PBEsol on HSE06 bands+SOC run on cubic BN finished: isotropically averaged electron mobility μ_e at 300 K = 1141 cm²/Vs, average in-plane electron mobility at 300 K (strain plane) = 1141 cm²/Vs, electron mobility μ_⊥ (perpendicular to the strained plane, T = 300 K) = 1141 cm²/Vs, hole mobility at 300 K averaged over x, y and z = 345.0 cm²/Vs, 300 K average hole mobility in the plane of the applied strain = 345.0 cm²/Vs, hole drift mobility perpendicular to the plane of strain (T = 300 K) = 345.0 cm²/Vs [experimental value: electron mobility 200 cm²/(V s) (cubic, 300 K), hole mobility 500 cm²/(V s) (cubic, 5e+18 carriers per cm³, Hall mobility, p-type)]
PBE run on Li3La (Pm-3m, #221) finished: volume per atom = 27.3 Å³/atom
PBEsol run on 2H-SiC (P6_3mc, #186), +3% biaxial strain in the (0001) plane finished: aggregate shear-wave velocity V_S = 7.537 km s⁻¹, Debye temperature from elastic wave velocities = 1110 K [experimental value: unstrained SiC (3C, F-43m): Debye temperature 1200 K (300 K); unstrained SiC (phase not stated): transverse speed of sound 7.27 km/s]
PBEsol run on ordered Cd0.5Zn0.5S (P-4m2, #115) finished: Debye temperature from elastic wave velocities = 274.8 K
LDA+U run on MgCaO2 (R-3m, #166) (remark: without LO-TO splitting) finished: highest phonon wavenumber at q = 0 (without LO–TO splitting) = 528 cm⁻¹
PBEsol run on L12 TiPd3, +1.6% uniaxial strain along [001] finished: 300 K lattice-scattering resistivity in the basal plane = 12.63 μΩ cm, phonon-limited resistivity along the c axis at 300 K = 11.37 μΩ cm, EPC constant λ = 0.069, electron MFP at 300 K = 42.97 nm
PBEsol run on Ca6As2PI3 (C2/m, #12) finished: volume per atom = 29.5 Å³/atom
PBEsol run on LaCo2B2 (I4/mmm, #139) (remark: without LO-TO splitting) finished: highest phonon wavenumber at q = 0 (without LO–TO splitting) = 614 cm⁻¹
PBE+D3(BJ) run on GaAlO3 (R3m, #160), -0.5% biaxial strain in the (0001) plane finished: volume per atom = 10.4 Å³/atom
PBEsol0 run on ScInAlN3 (P3m1, #156), on the lattice of ScInGaN3 finished: calculated energy band gap = 3.60 eV
GLLB-SC run on ordered Ga0.5Al0.5N (R3m, #160), at 1.5 GPa finished: calculated energy band gap = 4.43 eV
r2SCAN run on ZrWAlC (P6_3mc, #186) finished: formation enthalpy = -0.43 eV atom⁻¹
MACE-MPA-0 (machine-learned potential) run on MgCuO2 (R3m, #160) finished: G_VRH = 30.99 GPa, E_VRH = 85.53 GPa, elastic modulus C11 = 185.7 GPa, elastic modulus C12 = 109.4 GPa, elastic modulus C13 = 76.51 GPa, elastic modulus C33 = 177.7 GPa
PBEsol run on NaI (Fm-3m, #225), at 2 GPa finished: bulk modulus = 27 GPa [experimental value: NaI (Fm-3m) at ambient pressure: bulk modulus 17.9 GPa (4.2 K)]
PBEsol run on 4H-Ag (P63/mmc), started as P63/mmc finished: D_calc = 10.76 g cm⁻³, average nearest-neighbor distance = 2.853 Å, a = 2.853 Å, c = 9.445 Å, shortest Ag–X distance (X any atom) = 2.853 Å [experimental value: a = 2.886, c = 10 Å (diffraction); Ag (Fm-3m): density 10490 kg/m³ (>99% pure)]
MACE-MPA-0 (machine-learned potential) run on hcp Y (P63/mmc), -1.5% biaxial strain in the (11-20) plane finished: strain energy = 4.083 meV/atom, mean in-plane normal stress in the tension-positive convention = -1.352 GPa